Calculated properties

r2SCAN run on orthorhombic Fe2Co3Al (Cmmm, #65) finished: volume = 11.4 Å³ per atom
r2SCAN+rVV10 run on T2-MgAl2C2 (P-3m1, #164) finished: volume = 11.3 Å³ per atom; vs experiment: volume 11.49 Å³/atom (298 K, diffraction)
r2SCAN+rVV10 run on Cu3Hf3S8 (R-3m) finished: volume = 19.2 Å³ per atom
r2SCAN+rVV10 run on monoclinic ordered ZrSe1.5S1.5 (Pm, #6) finished: volume = 22.4 Å³ per atom
r2SCANh run on trigonal Ba5Ta4O15 (P-3m1, #164) finished: volume = 14.3 Å³ per atom; vs experiment: volume 14.23 Å³/atom (diffraction)
r2SCAN run on VRu3 (P63/mmc) finished: volume = 13.4 Å³ per atom
r2SCAN+U run on triclinic Y5V2O12 (P-1, #2) finished: volume = 12.7 Å³ per atom
r2SCAN run on B2 MnNi finished: volume = 12.5 Å³ per atom; vs experiment: volume 13.23 Å³/atom (diffraction)
r2SCAN+U run on rhombohedral MgMnTi2O6 (R-3, #148) finished: volume = 10.6 Å³ per atom
r2SCAN run on β-CdP2 (P4_32_12, #96) finished: volume = 23.4 Å³ per atom; vs experiment: volume 23.04 Å³/atom (diffraction)
r2SCAN+U run on rhombohedral CuFeO3 (R-3, #148) finished: volume = 9.8 Å³ per atom
r2SCAN run on Ti4AlC3 (P63/mmc) finished: volume = 12.1 Å³ per atom
r2SCAN run on cubic MnGe (P2_13, #198) finished: volume = 14.4 Å³ per atom
r2SCAN run on cubic Sc2Ir6C (Fm-3m, #225) finished: volume = 14.1 Å³ per atom
HSEsol run on Cu2MnI4 (I-42m) finished: volume = 31.4 Å³ per atom
r2SCAN run on Pt2SnSb3 (Pm) finished: volume = 23.7 Å³ per atom